Computed values

wolframite-type magnesium molybdate in No. 13 by PBE -> a-axis length 4.740 Å, length of lattice vector b 5.775 Å, lattice parameter c 4.929 Å, lattice parameter β 90.12 deg
B11 TiAu in No. 129 by r2SCAN -> formation energy -0.47 eV per atom
bixbyite-type thulium sesquisulfide by r²SCAN0 -> V/N 24.2 Å³ per atom [lab value: volume 24.35 Å³/atom (diffraction)]
beta-gallium(II) sulfide in No. 194 by r²SCAN+rVV10 -> electronic contribution to the dielectric constant 5.88 [lab value: electronic permittivity 6.54 (beta, hexagonal layered, single crystal, in the basal plane, 300 K, refractive index dispersion from transmission and reflection)]
Na₂MnGe₂Se₆ in No. 140 by HSEsol -> formation energy -0.76 eV per atom
cuprostibite (dicopper antimonide) by BLYP -> a-axis length 4.178 Å, lattice parameter c 6.200 Å [lab value: a = 3.97, c = 6.07 Å (γ (C38))]
rock-salt CaSe in Fm-3m by r²SCAN0 -> zone-center TO phonon frequency 183 cm^-1 [lab value: zone-centre TO phonon 168 cm⁻¹]
beta-brass (CuZn) by OFR2 -> C33 148 GPa, C44 96.5 GPa, C66 96.5 GPa [lab value: C44 82.4 GPa (298 K, adiabatic)]
LiBaB₉O₁₅ in No. 167 by r2SCAN -> V/N 11.5 Å³ per atom [lab value: volume 11.37 Å³/atom (293 K, diffraction)]
calcium iridate in No. 63 by PBEsol -> C33 357 GPa, C44 63.3 GPa, C66 70.5 GPa
tetragonal CsAuBr₃ perovskite by r2SCAN -> V/N 34.9 Å³ per atom
thiospinel CuV₂S₄ by HSE06+D3 -> formation energy -1.02 eV per atom
delafossite CuInO2 in R-3m by HSE06+D3 -> calculated bandgap 1.81 eV
half-Heusler LiCdP by r2SCAN -> V/N 18.9 Å³ per atom
orthorhombic iodine by rVV10 -> a-axis length 7.384 Å, length of lattice vector b 4.598 Å, lattice parameter c 9.772 Å [lab value: a = 7.258, b = 4.783, c = 9.824 Å (293 K, selected crystallographic value, on the paper's own axes)]
potassium trihydrogen selenite in No. 60 by HSE06 -> V/N 14.4 Å³ per atom
CoGa₃ in No. 136 by B3LYP -> magnetic moment 0.00 μB/atom
Cr2O3 in R-3c by HSE06+D3 -> electronic contribution to the dielectric constant 5.26 [lab value: electronic permittivity 6.5 (square of refractive index)]
PtHg₂ in No. 123 by PBE+D3 -> V/N 22.2 Å³ per atom [lab value: volume 21.33 Å³/atom (diffraction)]
gamma-nickel by rVV10 -> isotropic shear modulus 93.6 GPa, isotropic Young's modulus 243 GPa, effective isotropic Poisson ratio 0.297, C11 277 GPa, C12 161 GPa, C13 161 GPa [lab value: shear modulus 76 GPa (electroformed), Young's modulus 199.5 GPa (293 K, unmagnetised, soft), Poisson's ratio 0.3 (annealed), C11 246.5 GPa (cubic, single crystal, 298 K), C12 147.3 GPa (cubic, single crystal, 298 K)]
LuNi2B2C in I4/mmm by HSEsol -> a-axis length 3.437 Å, lattice parameter c 10.312 Å [lab value: a = 3.462 Å (298 K)]
rock-salt strontium sulphide in No. 225 by r²SCAN-L -> a-axis length 6.018 Å [lab value: a = 6.02 Å (298 K)]
beta-sodium ferrite by B3LYP -> V/N 13.9 Å³ per atom [lab value: volume 13.60 Å³/atom (diffraction)]
Na₂CdSnS₄ in No. 5 by r²SCAN+D3 -> V/N 25.9 Å³ per atom